DFT results

Q: What does AK13 give for ZrGeO₄ in No. 125 (+2% (001) biaxial strain, out-of-plane dimension fixed)?
A: The calculated direct band gap is 4.099 eV.

Task: estimate the N12 result for BaIrAlO₆ in No. 163.
Answer: ΔE relative to the P312 configuration -0.159 meV/atom

Q: What does SevenNet-0 (machine-learned potential) give for PdTa2O6 in Cmmm?
A: The cell volume per atom is 12.4 Å³/atom.

Measurements on unstrained SiC (P3m1) find a volume of 10.33 Å³/atom (diffraction).
Q: What does r2SCAN give for 36H-SiC in P3m1 (+3% uniaxial strain along [0001])?
A: The cell volume per atom is 10.6 Å³/atom.

Q: What does PBEsol give for CsLuCl2Br2 in R3m (at 1 GPa)?
A: The cell volume per atom is 31.2 Å³/atom.

Q: What does PBEsol+U+SOC give for C₁₀H₂₄Cu₂N₄O₈ in No. 2 (under an applied pressure of 1 GPa) (remark: not the ground state)?
A: The magnetic moment is 0.04 Bohr magnetons per atom.

Q: What does r2SCAN give for La4Cu4As3P in Imm2?
A: The largest P–ligand distance in the first coordination shell is 2.336 angstrom.

Experiment gives C16H8Br2N2O2 (P21/c) an optical gap of 1.7 eV (film, UV-vis absorption edge).
Q: What does TASK give for C₁₆H₈Br₂N₂O₂ in No. 14?
A: The calculated band gap Eg is 1.24 eV.